{"formula": "In4Te2SeS", "sg": "R3m, rhombohedral", "case": "+2.25% equibiaxial strain in (0001)", "xc": "r2SCAN+D3(BJ)", "volume [Å³ per atom]": 32.4}
{"formula": "thortveitite-type copper pyroarsenate", "measured": "Cu2As2O7 (C2/c): volume 12.40 Å³/atom (293 K, diffraction)", "xc": "PET-OMat-S (machine-learned potential)", "volume [Å³ per atom]": 13.3}
{"formula": "LaY2O4", "sg": "Cmcm, orthorhombic", "case": "-1.5% equibiaxial strain in (001)", "xc": "HISS", "volume [Å³ per atom]": 14.4}
{"formula": "SrNiO2", "sg": "P4/mmm, tetragonal", "measured": "SrNiO2 (Cmcm): volume 14.34 Å³/atom (diffraction)", "xc": "DFT-r2SCAN", "volume [Å³ per atom]": 13.0}